Calculated properties

Within DFT (PBEsol), a Hg_{Zn} center in La4Pt3Zn (Pmm2) (1 in 4) is found to have an energy of substitution of -0.38 eV. Within HSE06 hybrid DFT, the (110) surface of CsCl-type VTc (6.3 Å film) is found to have a calculated band-gap energy of 0.00 eV. Within HSE06 hybrid DFT, a neutral Ta vacancy in TaFeCo4 (F-43m) (24-atom cell) is found to have a near-Fermi-level density of states (DOS, window half-width ≈ 0.4 eV) of 0.455 states/eV per atom, a spin polarisation near the Fermi level of -38.25 %, a net spin magnetisation per cell of 39.74 μ_B and a largest local spin magnetic moment μ_spin of 3.318 μ_B. Within PET-OMat-S (machine-learned potential), a Hf_{Nb} center in Ta4NbW5 (P4/mmm) (1 in 4) is found to have an energy of substitution of 0.45 eV. Within HLE17, KAg3Cl5F (Amm2) is found to have a near-Fermi-level density of states (DOS, window half-width ≈ 0.4 eV) of 0.439 states/eV per atom. Within optB88-vdW, Hf2TiSnS8 (C2/m) is found to have a formation energy of -1.41 eV per atom. A neutral Al vacancy (site 3 of 4) in Al4PAs3 (Pm) (32-atom cell) was studied in DFT-LDA (remark: doubtful: the moment doesn't fit the electron count, so bands are partly filled on this k-mesh), where its calculated max. energy gap near E_F equals 1.398 eV and its calculated energy gap between occupied and unoccupied states equals 0.000 eV. Within r2SCAN meta-GGA, the (10-10) surface of Mg3La3Pt2Pd (P-62m) (6.6 Å film) is found to have a near-Fermi-level density of states (DOS, window half-width ≈ 0.2 eV) of 0.718 states/eV per atom. Within r²SCAN-L, Nb3Mo2 (I4/mmm) is found to have a near-Fermi-level density of states (DOS, window half-width ≈ 0.4 eV) of 0.852 states/eV per atom. Within r2SCAN meta-GGA, In8AlGaP6Sb4 (C2) is found to have a calculated band-gap energy of 0.30 eV. Within r2SCAN meta-GGA, As substituting for N in Hf2ZrAgN (P2/m) (1 in 6) (remark: doubtful) is found to have an energy of substitution of 5.28 eV. Within r2SCAN meta-GGA, the (100) surface of TlInSe (C2/m) (10.8 Å film) is found to have a mean nearest-neighbour distance of 2.980 Å, a z_max − z_min of the slab's atomic positions of 8.889 Å and a shortest interatomic contact of 2.883 Å. AsS2 (C2) was studied in r²SCAN+D3(BJ)-ATM, where its mean atomic volume equals 23.8 Å^3/atom. Sb substituting for Sn in Sn2GeSiO8 (C2) (1 in 4) was studied in DFT (PBEsol), where its net spin magnetisation per cell equals 1 μ_B and its largest local spin magnetic moment μ_spin equals 0.192 μ_B. The (100) surface of RhPdAs (P4/nmm) (7.7 Å film) was studied in r²SCAN+D3(BJ)-ATM, where its work function φ equals 4.63 eV. Be substituting for Ni in wolframite-type NiMoO4 (P2/c) (1 in 4) was studied in GAM (remark: not the ground state; doubtful: it includes the strain energy of another functional's geometry), where its energy of substitution equals -3.08 eV. The (101) surface of Tl2MnCl2Br4 (I4/mmm) (5.7 Å film) was studied in DFT (PBEsol), where its largest local spin magnetic moment μ_spin equals 2.797 μ_B. Within ωB97X, a Co_{Cu} center in CuBC4N4 (copper(I) tetracyanoborate) (P-43m) (1 in 4) is found to have a calculated max. energy gap near E_F of 4.468 eV, a calculated energy gap between occupied and unoccupied states of 0.000 eV, a net spin magnetisation per cell of 2 μ_B and a largest local spin magnetic moment μ_spin of 2.107 μ_B. A N_{O} center (4-fold site) in Li2HfTeO6 (R3) (1 in 24) was studied in GW (G₀W₀@r²SCAN), where its calculated max. energy gap near E_F equals 3.033 eV and its calculated energy gap between occupied and unoccupied states equals 3.033 eV. Experimentally, undoped Li2HfTeO6 (R3) has a band gap of 3.98 eV (powder). The (100) surface of Ta8W (I4/mmm) (9.8 Å film) was studied in PET-OMAD-S (machine-learned potential), where its specific surface energy equals 2.70 J/m2. Within HSE06 hybrid DFT, La3ZnIn2 (P-3m1) is found to have a near-Fermi-level density of states (DOS, window half-width ≈ 0.4 eV) of 0.637 states/eV per atom. A neutral Co_{Ni} center in CuCoNiS4 (Imma) (28-atom cell) was studied in r²SCAN+rVV10, where its near-Fermi-level density of states (DOS, window half-width ≈ 0.4 eV) equals 0.357 states/eV per atom. PdAl2 (Fm-3m) was studied in DFT-LDA (remark: doubtful), where its near-Fermi-level density of states (DOS, window half-width ≈ 0.4 eV) equals 0.346 states/eV per atom. A neutral V_{Se} center (site 1 of 2) in In2SeS (P63mc) (48-atom cell, from the pure elements) was studied in HSE06+D3(BJ) (remark: doubtful: it includes the strain energy of another functional's geometry), where its defect formation enthalpy ΔH_f equals 2.69 eV.